{"formula": "euclase (AlBeHO5Si)", "xc": "PBE+D3", "bulk elastic modulus [GPa]": 146, "expt.": "bulk modulus = 159 GPa (euclase, single crystal, isothermal, pressure derivative assumed 4, static compression)"}
{"formula": "BaGa2Ge2O8", "sg": "P21/c", "case": "structure relaxed with r2SCAN+D4", "xc": "DFT-r2SCAN", "remark": "of the electrons alone, at long wavelengths", "refractive index n": 1.70, "linear birefringence": 0.0226}
{"formula": "silver orthoperiodate", "sg": "R-3c", "xc": "revPBE", "formation enthalpy [eV per atom]": 0.0}
{"formula": "Al2Li3", "sg": "R-3m", "xc": "BLYP", "formation enthalpy [eV per atom]": -0.3}
{"formula": "SbO2", "sg": "Pna21", "xc": "DFT-PBE", "formation enthalpy [eV per atom]": -1.3, "expt.": "formation enthalpy = -214 kcal/mol for Sb2O4 (orthorhombic, 298 K)"}
{"formula": "strontium hydroxide", "sg": "Pnma", "xc": "revPBE+D3", "formation enthalpy [eV per atom]": -1.9, "expt.": "formation enthalpy = -959.4 kJ/mol (298 K)"}
{"formula": "europium hexaboride", "sg": "Pm-3m", "xc": "BEEF-vdW", "magnetic moment per atom [μB/atom]": 1.0, "expt.": "saturation moment per atom = 1 μB (cubic hexaboride)"}
{"formula": "barium nickel fluoride", "sg": "Cmc21", "xc": "revPBE+D3", "unit-cell parameter a [Å]": 4.212, "length of lattice vector b [Å]": 14.788, "c [Å]": 5.876, "expt.": "a = 4.159, b = 14.492, c = 5.808 Å (296 K, diffraction, on the paper's own axes)"}